DFT results

Fe2MnGa (space group Fm-3m)
functional: BLYP
lattice constant a: 5.767 Å

bcc Cr
functional: LAK
bulk modulus: 135 GPa
lab value: bulk modulus = 160 GPa (bcc)

MnNa2Ge2Se6 (space group I4/mcm)
functional: B3LYP
remark: in its own antiferromagnetic order
magnetic moment: 0.0 μB per atom

SiP2O7 (space group Pa-3)
functional: r2SCAN, harmonic
remark: without LO-TO splitting
highest zone-center phonon: 1362 cm⁻¹
lab value: highest zone-centre phonon = 1234 cm⁻¹ (cubic, polycrystal, Ag mode, Raman spectroscopy)

chromium oxide (Cr2O3) (space group R-3c)
functional: SCAN
elastic constant C33: 372 GPa
elastic constant C44: 161 GPa
elastic constant C66: 114 GPa
lab value: C33 = 362 GPa (eskolaite, 298 K), C44 = 159 GPa (single crystal)

chromium boride (Cr5B3) (space group I4/mcm)
functional: r2SCANh
lattice constant a: 5.434 Å
lattice constant c: 10.017 Å
lab value: a = 5.37, c = 10.188 Å (diffraction)

scheelite-type NaIO4 (space group I41/a)
functional: revPBE+D3
remark: of the electrons alone, at long wavelengths
refractive index: 1.77
birefringence: 0.0565
lab value: refractive index = 1.705 (H0_4, tetragonal, at 589 nm, in the basal plane)

CuAu-I-type PtMn
functional: r2SCANh
remark: in its own antiferromagnetic order
magnetic moment: 0.0 μB per atom